Calculated properties

r²SCAN+D4 run on orthorhombic TaTlS3 [Pnma] finished: calculated band gap = 0.63 eV; vs experiment: optical gap 0.78 eV (at an unstated temperature)
DD-r²SCANH with spin-orbit coupling run on KIn(TeO3)2 [Pnma], on the r2SCAN structure finished: calculated band gap = 5.24 eV
HSE06 run on orthorhombic SmCsGeSe4 [P212121], based on the r²SCAN-rVV10 crystal structure (remark: 4f levels left out) finished: calculated band gap = 2.56 eV; vs experiment: band gap 2.2 eV (orthorhombic)
B3LYP run on rock-salt LaSb [Fm-3m] finished: calculated band gap = 0.38 eV; vs experiment: band gap 0 eV (NaCl type, a metal, no gap)
revTPSS run on antifluorite Rb2O [Fm-3m] finished: calculated band gap = 1.62 eV
G0W0 from HSE06 run on monoclinic ZnAs2, using the r²SCAN-relaxed structure finished: calculated band gap = 1.18 eV; vs experiment: band gap 0.92 eV
r²SCAN+D3 run on cubic Fe3O4 (remark: D3 may have made this false) finished: calculated band gap = 0.00 eV
CAM-B3LYP run on monoclinic Pb5S2I6 [C2/m], based on the r²SCAN-rVV10 crystal structure finished: calculated band gap = 4.97 eV; vs experiment: optical gap 2.0 eV (single crystal, 298 K, approximate value, reflectance)
r²SCANh run on BaAl4Se7 [Pc] finished: calculated band gap = 3.55 eV
BLYP run on Pb2NbO2(SeO3)2Cl [P21] finished: calculated band gap = 2.51 eV; vs experiment: Pb2NbO2(SeO3)2Cl (monoclinic): band gap 3.67 eV
HSE06, corrected for spin-orbit coupling run on monoclinic Pb3BiP3O12 [Cc] finished: calculated band gap = 4.23 eV
LDA run on orthorhombic NaScSe2O6 [Pnma] finished: calculated band gap = 3.71 eV; vs experiment: optical gap 5.5 eV (298 K, UV-vis diffuse reflectance)